compound  space group  case  method  remark  result  lab value
Mn₃Ga₂O₈  C2/m, No. 12  -  a test of r²SCAN's magnetic order (no splitting calculated)  not an altermagnet  HSE06-calculated average altermagnetic (AM) splitting of opposite-spin bands 0.000 eV  -
η2-CuAl  C2/m  -  DFT (r2SCAN)  -  average volume per atom 14 Å³/atom  volume = 14.03 Å³/atom (diffraction)
Cu₂ZnSiSeS₃  Cm, No. 8  -  DFT (r2SCAN)  -  E_f -0.6 eV/atom  -
BeCdSi₂As₄  I4̄, No. 82  -  DFT (r2SCAN)  -  E_f -0.2 eV/atom  -
Sn₂O₃  P2₁/c, No. 14  -  hybrid DFT (HSE06)  -  E_f -1.5 eV/atom  -
ordered CdSe₀.₇₅S₀.₂₅  Pmn2₁, No. 31  -  G0W0 from HSE06  -  smallest direct quasiparticle gap from G0W0 on top of HSE06 2.21 eV; minimum direct gap minus fundamental gap (G0W0 on HSE06) 0.00 eV  -
MgV₂O₅  Cmcm, No. 63  start: r²SCAN  DFT (r²SCAN)  -  starting DFT (r2SCAN) gap for G0W0 1.69 eV  -
NaSb  P2₁/c, No. 14  -  diffusion Monte Carlo on cohesion (with LDA's fixed nodes, against r²SCAN)  -  ΔE_coh (DMC − DFT) -0.01 eV/atom  -
V3Ru4Si  R-3m  (11-20) surface  DFT (r2SCAN)  -  E_surf 2.5 J/m^2  -
α-Fe₂O₃  -  -  DFT (r2SCAN)  -  mass density 5.32 g/cm^3; decomposition energy (negative if stable) -80 meV per atom; cohesive energy 5.26 eV/atom  density = 5.2 g/cm³ (haematite), cohesive energy = 2404.3 kJ/mol (298.15 K, atomisation enthalpy at 298 K)
Cs2Ta3Br9  C2/m  -  DFT (r2SCAN)  -  average volume per atom 34 Å³/atom  -
CoC₆H₂O₄N₂·4H₂O  P1̄, No. 2  -  r²SCAN+rVV10  -  rigidity modulus 12 GPa; Young's modulus E 31 GPa  -
CdCrO₄  Cmcm, No. 63  -  DFT (r2SCAN)  -  mass density 4.41 g/cm^3; decomposition energy (negative if stable) -109 meV per atom; cohesive energy 4.36 eV/atom  density = 4.5 g/cm³ (orthorhombic, 298 K)
AuSiP  R3m, No. 160  -  DFT (r2SCAN)  -  average volume per atom 20 Å³/atom  -
OsSn  P2₁3, No. 198  -  DFT (r2SCAN)  -  E_f 0.5 eV/atom  -
ScHf₃N₄  R3̄m, No. 166  -  DFT (r2SCAN)  -  average volume per atom 12 Å³/atom  -